{"formula": "Zn₂Cd₂HgSe₅", "sg": "P3m1", "xc": "PET-MAD-S 1.6 (machine-learned potential)", "V/N [Å³/atom]": 26.5}
{"formula": "AlB2-type HfB₂", "case": "+0.8% uniaxial deformation along [0001]", "xc": "GGA-PBEsol", "D(E) averaged from about 0.2 eV below to about 0.2 eV above E_F [states/eV per atom]": 0.099, "E_strain [meV per atom]": 0.724, "uniaxial stress σ (positive in tension) [GPa]": 3.230}
{"formula": "19H-SiC", "lab value": "SiC (3C, F-43m): smallest direct gap = 6.0 eV (298 K)", "xc": "HSE06@PBE", "computed lowest direct band-gap energy E_dir [eV]": 4.161}
{"formula": "Y2CdP2Br2", "sg": "R3m", "case": "-0.75% biaxial strain in the (0001) plane", "xc": "r2SCAN meta-GGA", "ε_⊥ (normal to the (0001) plane) [%]": 0.627}
{"formula": "β-GeBr₄", "xc": "DFT-LDA", "computed energy band gap [eV]": 2.73}
{"formula": "L11 CoPt", "sg": "R3̄m", "case": "collinear AFM, moments changing sign from one (112̄0) plane to the next", "lab value": "CoPt (P4/mmm): density = 15.5 g/cm³ (equiatomic permanent-magnet alloy)", "xc": "GGA-PBEsol", "crystallographic density D_x [g/cc]": 16.25, "mean NN distance [Å]": 2.607}
{"formula": "ZnZrBr₆", "sg": "R3̄", "xc": "PET-OMat-S (machine-learned potential)", "V/N [Å³/atom]": 29.7}
{"formula": "SrFePt", "sg": "Imma", "case": "+1.2% uniaxial deformation along [100]", "xc": "GGA-PBEsol", "magnetic moment [μB/atom]": 0.88}
{"formula": "Ta₂WRu", "sg": "P4/mmm", "case": "+1.5% uniaxial deformation along [110]", "xc": "GGA-PBEsol", "average transverse strain [%]": -0.482}
{"formula": "IrCo₃GeSi₃", "sg": "R3", "case": "at 6 gigapascals", "xc": "SevenNet-l3i5 (machine-learned potential)", "remark": "without LO-TO splitting", "highest phonon wavenumber at q = 0 (without LO–TO splitting) [cm-1]": 411}
{"formula": "Ti₂CN", "sg": "P4/mmm", "case": "uniaxial [100] strain of +2%, laterally clamped", "xc": "GFN1-xTB (tight binding)", "E_strain [meV per atom]": 5.415, "uniaxial stress σ (positive in tension) [GPa]": 7.846}
{"formula": "ZnPbSeTe", "sg": "P3m1", "xc": "GGA-PBE", "lowest zone-centre optic mode frequency (negative when imaginary) [cm-1]": 22.13}
{"formula": "SnGeSi₁₄", "sg": "P4̄2m", "case": "+1.5% uniaxial deformation along [001]", "xc": "GGA-PBE", "computed lowest direct band-gap energy E_dir [eV]": 0.284}
{"formula": "MoSSe", "sg": "P6₃mc", "case": "+0.8% isotropic strain within the (0001) plane", "lab value": "MoSSe (Janus 1H monolayer, P3m1): optical gap = 1.75 eV (monolayer, 77 K, photoluminescence)", "xc": "PBE+D3(BJ)", "computed energy band gap [eV]": 0.65}
{"formula": "V2TaNbSe8", "sg": "C2/m", "xc": "r2SCAN meta-GGA", "D(E) averaged from about 0.4 eV below to about 0.4 eV above E_F [states/eV per atom]": 0.726}
{"formula": "NbVO4", "sg": "Pmn21", "case": "+2.25% uniaxial strain along [010], other dimensions held", "xc": "r2SCAN+rVV10", "magnetic moment [μB/atom]": 0.33}
{"formula": "Ba₃ZnP₂S", "sg": "P4/mmm", "xc": "PBE+D3(BJ)", "E_form [eV/atom]": -1.29}
{"formula": "Zr₄Fe₆AlSb", "sg": "P3̄m1", "case": "ISPIN = 1", "xc": "GGA-PBEsol", "cell length a [Å]": 5.071, "lattice constant c [Å]": 7.881, "crystallographic density D_x [g/cc]": 8.030, "mean NN distance [Å]": 2.522}
{"formula": "Be", "sg": "P4₂/mnm", "lab value": "Be (P63/mmc): volume = 8.11 Å³/atom (diffraction)", "xc": "PET-OMAD-S (machine-learned potential)", "V/N [Å³/atom]": 7.9}
{"formula": "Fe₂Ni", "sg": "I4/mmm", "case": "at 3 gigapascals", "xc": "GGA-PBEsol", "D(E) averaged from about 0.2 eV below to about 0.2 eV above E_F [states/eV per atom]": 0.798, "average band velocity magnitude at E_F [10⁵ m/s]": 3.543, "spin polarisation of the electronic states near the Fermi level [%]": -4.59, "highest spin moment of any atom [Bohr magnetons]": 2.337}
{"formula": "Zr4S7Se", "sg": "R3m", "xc": "SevenNet-l3i5 (machine-learned potential)", "lowest zone-centre optic mode frequency (negative when imaginary) [cm-1]": 50.98}
{"formula": "Ga₃P₂Sb", "sg": "P3m1", "case": "in the unit cell of In₃P₂Sb", "xc": "GGA-PBEsol", "bulk modulus B [GPa]": 19}
{"formula": "Au3Ag3Sn2", "sg": "Pmm2", "xc": "GGA-PBE", "remark": "doubtful: it includes the strain energy of another functional's geometry", "E_form [eV/atom]": 0.06}
{"formula": "CoFeNi2", "sg": "P4mm", "xc": "MACE-MPA-0 (machine-learned potential)", "lowest zone-centre optic mode frequency (negative when imaginary) [cm-1]": 122.8}